{"formula": "monoclinic tungsten dioxide", "xc": "HSEsol", "magnetization M [μ_B/atom]": 0.0}
{"formula": "delta-TiH2", "sg": "Fm-3m", "xc": "rVV10", "magnetization M [μ_B/atom]": 0.0}
{"formula": "1T-nickel ditelluride", "sg": "P-3m1", "xc": "revTPSS", "magnetization M [μ_B/atom]": 0.0}
{"formula": "GdAg2", "sg": "I4/mmm", "xc": "optB88-vdW", "remark": "in its own antiferromagnetic order", "magnetization M [μ_B/atom]": 0.0}
{"formula": "rock-salt TmTe", "sg": "Fm-3m", "case": "4f electrons in the valence", "xc": "r²SCAN+rVV10", "remark": "in its own antiferromagnetic order", "magnetization M [μ_B/atom]": 0.0}
{"formula": "CrF3", "sg": "R-3c", "xc": "vdW-DF3-opt2", "remark": "in its own antiferromagnetic order", "magnetization M [μ_B/atom]": 0.0}
{"formula": "Mn3Sn", "sg": "P63/mmc", "xc": "B3LYP", "remark": "in its own antiferromagnetic order", "magnetization M [μ_B/atom]": 0.0}
{"formula": "α-CoI2", "sg": "P-3m1", "xc": "optB88-vdW", "remark": "in its own antiferromagnetic order", "magnetization M [μ_B/atom]": 0.0}
{"formula": "BiCu3O2(SeO3)2Cl", "sg": "Pmmn", "xc": "r²SCAN+D3", "magnetization M [μ_B/atom]": 0.2}
{"formula": "orthorhombic perovskite terbium orthoferrite", "xc": "PBE+U", "remark": "in its own antiferromagnetic order; 4f moments left out", "magnetization M [μ_B/atom]": 0.0}
{"formula": "CeSn3", "sg": "Pm-3m", "xc": "r²SCAN+rVV10", "remark": "in its own antiferromagnetic order", "magnetization M [μ_B/atom]": 0.0}
{"formula": "HfAu2", "sg": "I4/mmm", "xc": "B3LYP", "magnetization M [μ_B/atom]": 0.0}
{"formula": "tetragonal Heusler Rh2FeSn", "xc": "r²SCAN+D3", "magnetization M [μ_B/atom]": 1.0, "experiment": "saturation moment per atom = 0.76 μB (tetragonally distorted Heusler, from low-field study)"}
{"formula": "cubic ETO", "xc": "vdW-DF-cx", "remark": "in its own antiferromagnetic order", "magnetization M [μ_B/atom]": 0.0, "experiment": "EuTiO3 (perovskite, slightly tetragonal at low temperature, I4/mcm): saturation moment per atom = 1.346 μB (powder, SQUID magnetometry)"}
{"formula": "molybdenum pentafluoride", "sg": "C2/m", "xc": "HSE06+D3", "remark": "D3 may have made this false", "magnetization M [μ_B/atom]": 0.0}
{"formula": "spinel zinc thiochromite", "xc": "AM05", "remark": "in its own antiferromagnetic order", "magnetization M [μ_B/atom]": 0.0, "experiment": "saturation moment per atom = 0.8571 μB (single crystal, in a saturating field, 1.5 K, pulsed-field magnetisation)"}
{"formula": "cerium tetraboride", "sg": "P4/mbm", "xc": "r²SCANh", "magnetization M [μ_B/atom]": 0.2}
{"formula": "Yb2CdS4", "sg": "Fd-3m", "xc": "HSE06+D3", "remark": "in its own antiferromagnetic order", "magnetization M [μ_B/atom]": 0.0}
{"formula": "K6Yb3P5S20", "sg": "C2/c", "xc": "revPBE+D3", "remark": "it relaxed far from the starting structure", "magnetization M [μ_B/atom]": 0.1}
{"formula": "orthorhombic gadolinium aluminate", "xc": "HSE06+D3", "remark": "in its own antiferromagnetic order", "magnetization M [μ_B/atom]": 0.0}
{"formula": "delafossite PdCrO2", "xc": "optB88-vdW", "remark": "in its own antiferromagnetic order", "magnetization M [μ_B/atom]": 0.0}
{"formula": "TbIG (terbium iron garnet)", "xc": "revPBE+D3", "remark": "4f moments left out", "magnetization M [μ_B/atom]": 0.2, "experiment": "saturation moment per atom = 0.91 μB (garnet, saturation moment at 0 K)"}
{"formula": "L21 Cu2MnIn", "xc": "HSE06+D3", "magnetization M [μ_B/atom]": 1.1, "experiment": "saturation moment per atom = 1 μB"}
{"formula": "A15 Ti3Ir", "sg": "Pm-3n", "xc": "vdW-DF3-opt2", "magnetization M [μ_B/atom]": 0.0}